First-principles data

AgScZr2 (space group P4mm) by MACE-MPA-0 (machine-learned potential) -> G_VRH 32.78 GPa, Hill Young's modulus EH 86.45 GPa, stiffness matrix element C11 130.2 GPa, stiffness matrix element C12 37.35 GPa, stiffness matrix element C13 68.75 GPa, stiffness matrix element C33 105.3 GPa
ordered Sc0.5Al0.5N (space group C2/m), +2% uniaxial strain along [100], other dimensions held by DFT-r2SCAN -> theoretical band gap 1.13 eV
V5Mo3 (space group P4/mmm) by DFT-HSE06 -> V/N 13.8 Å³ per atom
LaScGa2 (space group P4/mmm), +0.5% uniaxial strain along [001] by HISS -> V/N 22.6 Å³ per atom
PbBi2TiO6 (space group R3) by DFT (LDA) -> V/N 14.6 Å³ per atom
ScPd2InGa2 (space group P-3m1) by DFT-PBEsol -> lowest zone-center optical phonon frequency (negative if imaginary) 61.42 cm^-1
Rb2KZrOF5 (space group I4mm) by SevenNet-l3i5 (machine-learned potential) -> V/N 20.3 Å³ per atom
BeCu2SnS4 (space group I-4) by r²SCAN-L -> theoretical band gap 0.73 eV
AlInGa4P4Sb2 (space group P1) by SOGGA -> ΔH_mix relative to InGa2P2Sb (Cm) and AlGa2P2Sb (Cm) 1.685 meV atom⁻¹
CsZnAs (space group P-6m2) by DFT-PBEsol (remark: without LO-TO splitting) -> highest-frequency Γ mode without LO–TO splitting 235 cm^-1
SnTiSi2O7 (space group C2), on the lattice of SnZrSi2O7 by DFT-PBEsol (remark: without LO-TO splitting) -> highest-frequency Γ mode without LO–TO splitting 927 cm^-1
SrLa2Hg3 (space group P4/mmm) by r²SCAN+D3(BJ) -> formation energy per atom -0.60 eV per atom
Ca2AlF8 (space group C2/m), +3% shear strain between [100] and [010] by DFT-r2SCAN (remark: without LO-TO splitting) -> highest-frequency Γ mode without LO–TO splitting 617 cm^-1
CsK2AsO4 (space group I-42m), at 10 GPa by DFT-r2SCAN -> lattice parameter a 6.142 Å, lattice constant c 7.107 Å, density 4.336 g cm⁻³, mean distance to the closest neighbouring atom 2.041 Å, dilatation ΔV/V -16.77 %
rhombohedral perovskite LaGaO3, -3% uniaxial strain along [0001], other dimensions held by DD-RSH-CAM -> theoretical band gap 6.82 eV; vs observed: unstrained LaGaO3 (Pnma): band gap 4.4 eV
Hf2PtS6 (space group P-3m1), +2% uniaxial strain along [11-20] by rVV10 (remark: without LO-TO splitting) -> highest-frequency Γ mode without LO–TO splitting 319 cm^-1